## BaLiP (space group P6_3/mmc)
GW (G₀W₀@HSE06) results
calculated bandgap energy: 2.00 eV

## Rh4SrP3 (space group P4/mmm)
SOGGA results
calculated bandgap energy: 0.00 eV

## K2Pb2Se3 (space group C2/m)
DD-PBE0 results
calculated bandgap energy: 2.03 eV

## scheelite-type MoSrO4
r2SCAN results
calculated bandgap energy: 4.16 eV

## half-Heusler PtScSb
HSE06 results
calculated bandgap energy: 0.97 eV

## 3R beta-CuCNS (space group R3m)
LDA results
calculated bandgap energy: 1.96 eV
experiment: band gap 3.6 eV (beta, hexagonal (rhombohedral), powder, UV-visible absorption)

## TlHSnF6 (space group P1)
HSE06 results
calculated bandgap energy: 5.27 eV

## Mg3CuAl3Ge2 (space group P-62m)
PBEsol results
calculated bandgap energy: 0.00 eV

## Ti4Co2AlGa5 (space group I4mm)
HSE06 results
calculated bandgap energy: 0.00 eV

## CdMgO2 (space group Pmmn), lattice fixed to that of MgZnO2
HSEsol results
calculated bandgap energy: 3.12 eV

## InAl2BN4 (space group P-42m), at 5 GPa
HSE06 results
calculated bandgap energy: 3.46 eV

## MoW2 (space group Cmcm)
HISS results
calculated bandgap energy: 0.00 eV

## Sc2CuLiTe4 (space group I-42m)
HSE06 results
calculated bandgap energy: 2.25 eV

## Mg5S4Te (space group I-4m2), (001) in-plane biaxial strain of +2%, no out-of-plane cell relaxation
LDA results
calculated bandgap energy: 1.47 eV

## Zn2Si2P3As (space group C2)
r2SCAN results
calculated bandgap energy: 1.49 eV

## Be5CaP4 (space group P-3m1)
HSE06 results
calculated bandgap energy: 1.12 eV